Calculated properties

crystal; space group; case; measured; theory; remark; result
Hf5GaSn3; P6_3/mcm, no. 193; Sc_Hf center (8-fold site), 1 in 20; -; r2SCAN+SOC; -; DOS near EF (about ±0.4 eV) 0.537 states/eV per atom
PbSiGe2; R3m, no. 160; (11-20) surface, 8.3 Å film; -; GGA-PBE; doubtful: it includes the strain energy of another functional's geometry; surface energy σ 0.56 J/m²
PtCuTe2; P4/mmm, no. 123; -; -; r²SCAN; -; DOS near EF (about ±0.4 eV) 0.505 states/eV per atom
Ge2SiN4; Imma, no. 74; Ga_Si center, 1 in 4; -; GGA-PBEsol; -; substitution energy 3.57 eV
CaCl2; R-3m, no. 166; S_Cl center, 1 in 32; -; r2SCAN+D3(BJ); -; "total spin magnetic moment of the cell 1 μ_B; maximum atom-resolved spin moment 0.645 μ_B"
Li9PN2; R-3m, no. 166; -; -; LDA; -; "direction-averaged optical dielectric constant 5.825; directionally averaged long-wavelength refractive index 2.414"
BaTlSiH; P3m1, no. 156; -; -; GGA-PBEsol; -; "lattice parameter a 4.511 angstrom; lattice parameter c 5.218 angstrom; mass density 6.695 g/cm³; average nearest-neighbor distance ⟨dNN⟩ 2.359 angstrom; shortest interatomic distance 2.071 angstrom"
Zn2HgSeTe2; P3m1, no. 156; Ga_Zn center (next to 3 Se and 1 Te), 1 in 8; -; GGA-PBEsol; doubtful: the moment doesn't fit the electron count, so bands are partly filled on this k-mesh; "total spin magnetic moment of the cell 0.555 μ_B; maximum atom-resolved spin moment 0.127 μ_B"
TaNb2C3; Immm, no. 71; (010) surface, 6.7 Å film; -; GGA-PBE; -; "average nearest-neighbor distance ⟨dNN⟩ 2.166 angstrom; vertical distance between the film's topmost and bottommost nuclei 4.657 angstrom; shortest interatomic distance 2.086 angstrom"
ZrTiSi2; Pmn21; neutral Ti-on-Zr antisite, 32-atom cell, from the pure elements; -; r²SCAN; doubtful: it includes the strain energy of another functional's geometry; formation energy E_f 0.55 eV
NbMo3Se8; Imm2, no. 44; W_Mo center (site 2 of 2), 1 in 6; -; PBE+D3(BJ); doubtful: the average over energy may be far from the value at the Fermi level itself, and can even change the other way; DOS near EF (about ±0.4 eV) 0.273 states/eV per atom
HfZrCN; R3m, no. 160; neutral Zr_Hf center, under +2% of biaxial strain in the (0001) plane, 28-atom cell; -; GGA-PBE; -; DOS near EF (about ±0.4 eV) 0.255 states/eV per atom
TiTa2; P-3m1, no. 164; -; -; GGA-PBEsol; -; atomic volume 17.3 A^3/atom
HfGeO4; Cmmm, no. 65; -; -; GGA-PBE; -; calculated energy band gap 1.54 eV
monoclinic CoGe; -; (100) surface, 11.4 Å film; -; MS2; -; WF 4.57 eV
Li2FeCoP2; P-4m2; Cu substituting for Li, 1 in 8; -; GGA-PBE; -; "lattice parameter a 3.663 angstrom; lattice parameter c 5.762 angstrom; mean distance between the dopant and its 9 nearest neighbours 2.693 angstrom; volumetric strain based on volume per atom -1.830 %"
CuAlSSe; Cm; neutral S-on-Se antisite, under -2.25% of biaxial strain in the (11-20) plane (on the ordered crystal's own axes), 36-atom cell, from the pure elements; -; PET-MAD-S 1.6 (machine-learned potential); -; formation energy E_f -0.32 eV
alpha-quartz SiO2; -; (0001) surface, 7.3 Å film; SiO2 (amorphous): electron affinity = 0.9 eV (300 K, approximate); PBEsol+D3(BJ); -; EA 4.68 eV
TiSiO4; Cmmm, no. 65; (010) surface, 15.7 Å film; -; rigid-ion Morse (force field); -; surface energy σ 1.72 J/m²
Au4CuAgSn6; P3m1, no. 156; -; -; GGA-PBEsol; -; formation energy per atom -0.17 eV atom⁻¹
HfVO4; Cmmm, no. 65; -; -; MACE-MPA-0 (machine-learned potential); -; atomic volume 11.6 A^3/atom
HgSiCSe; R3m; sheet, 4 layers; -; PBE+D3(BJ); -; energy of cleavage 0.44 J/m²
NiTeSe; P3m1, no. 156; (11-20) surface, 3.7 Å film; -; revPBE; -; EA 4.39 eV
ScAuSi; P-6m2, no. 187; (11-20) surface, 8.4 Å film; -; GGA-PBEsol; -; calculated energy band gap 0.00 eV
ordered Mg0.2Zn0.8O; I-4, no. 82; (100) surface, 14.4 Å film; Mg0.2Zn0.8O (P63mc): electron affinity = 3.7 eV (film, UPS and UV-vis Tauc gap); r²SCAN; -; EA 4.59 eV
V2Pt5NiSi8; Pm, no. 6; -; -; SevenNet-l3i5 (machine-learned potential); -; atomic volume 14.4 A^3/atom
BaHgO2; R-3m, no. 166; (11-20) surface, 4.2 Å film; -; PBE0@PBE; -; calculated minimum direct energy gap 5.040 eV
InTe; R3m; sheet, 2 layers; -; PBEsol+D3(BJ); doubtful; ionization energy 4.85 eV
anatase IrO2; -; neutral Ir_i center, 30-atom cell, O-rich; -; GGA-PBEsol; -; formation energy E_f 5.74 eV
Hf3ZrC3N; Pmmm; neutral C vacancy (next to 4 Hf and 2 Zr), 32-atom cell; -; revTPSS; -; DOS near EF (about ±0.4 eV) 0.192 states/eV per atom
ordered W0.5Mo0.5Al5; P312, no. 149; neutral V_Al center (site 2 of 5), 36-atom cell; -; GGA-PBE; -; DOS near EF (about ±0.4 eV) 0.288 states/eV per atom
Mg2Cd4S5Se; P3m1, no. 156; Au_Mg center (next to 1 S and 3 Se), 1 in 6; -; HSE06; -; "calculated max. energy gap near EF 1.708 eV; calculated E_gap (HOMO-LUMO) 0.000 eV"